{"compound": "AlGaNP", "space_group": "Pmm2", "method": "PBE", "cell parameter a [angstrom]": 3.510, "unit-cell edge length b [angstrom]": 3.573, "c-axis length [angstrom]": 4.948, "density [g/cm3]": 3.792, "average nearest-neighbour interatomic distance [angstrom]": 2.084, "smallest first-neighbour distance of phosphorus [angstrom]": 2.291}
{"compound": "F₂HP", "space_group": "P2₁2₁2₁", "system": "-2% biaxial strain in the (001) plane", "method": "r2SCAN+D3(BJ)", "cell parameter a [angstrom]": 4.182, "unit-cell edge length b [angstrom]": 5.975, "c-axis length [angstrom]": 7.547, "density [g/cm3]": 2.465, "average nearest-neighbour interatomic distance [angstrom]": 1.506, "smallest first-neighbour distance of fluorine [angstrom]": 1.598}
{"compound": "neodymium orthoferrite", "space_group": "Pm3̄m", "system": "at 20 GPa", "method": "PBEsol", "remark": "not the ground state", "cell parameter a [angstrom]": 3.663, "density [g/cm3]": 8.379, "average nearest-neighbour interatomic distance [angstrom]": 1.983, "expt.": "NdFeO3 (perovskite, Pnma) at ambient pressure: density 7.007 g/cm³ (from unit-cell volume)"}
{"compound": "zinc silicon nitride", "space_group": "P6̄m2", "system": "at 8 GPa", "method": "rev-vdW-DF2", "cell parameter a [angstrom]": 3.151, "c-axis length [angstrom]": 5.101, "density [g/cm3]": 4.599, "average nearest-neighbour interatomic distance [angstrom]": 1.819, "smallest first-neighbour distance of silicon [angstrom]": 1.819, "longest Si bond length in the first coordination shell [angstrom]": 1.819}
{"compound": "gallium vanadate", "space_group": "Cmmm", "system": "at 5 GPa", "method": "PBEsol", "cell parameter a [angstrom]": 6.245, "unit-cell edge length b [angstrom]": 6.494, "c-axis length [angstrom]": 2.841, "density [g/cm3]": 5.323, "average nearest-neighbour interatomic distance [angstrom]": 1.862, "smallest first-neighbour distance of oxygen [angstrom]": 1.838}
{"compound": "cubic calcium titanium oxide", "method": "r2SCAN", "cell parameter a [angstrom]": 3.858, "density [g/cm3]": 3.930, "average nearest-neighbour interatomic distance [angstrom]": 2.089, "smallest first-neighbour distance of titanium [angstrom]": 1.929, "longest Ti bond length in the first coordination shell [angstrom]": 1.929, "expt.": "a = 3.85 Å (cubic perovskite, pseudocubic); CaTiO3 (orthorhombic perovskite, Pnma): density 4.03 g/cm³"}
{"compound": "ordered ZnS₀.₅Se₀.₅", "space_group": "P3m1", "system": "+3% biaxial strain in the (0001) plane", "method": "PBE", "cell parameter a [angstrom]": 4.067, "c-axis length [angstrom]": 6.377, "density [g/cm3]": 4.396, "average nearest-neighbour interatomic distance [angstrom]": 2.418, "smallest first-neighbour distance of sulfur [angstrom]": 2.367, "longest S bond length in the first coordination shell [angstrom]": 2.445}
{"compound": "FeLaSi", "space_group": "P4/nmm", "system": "+0.5% uniaxial strain along [110]", "method": "PBEsol", "cell parameter a [angstrom]": 4.055, "c-axis length [angstrom]": 7.006, "density [g/cm3]": 6.423, "average nearest-neighbour interatomic distance [angstrom]": 2.533, "smallest first-neighbour distance of lanthanum [angstrom]": 2.984, "longest La bond length in the first coordination shell [angstrom]": 3.289, "expt.": "unstrained FeLaSi (tetragonal layered 111-type, P4/nmm): a = 4.11, c = 7.16 Å (powder X-ray diffraction)"}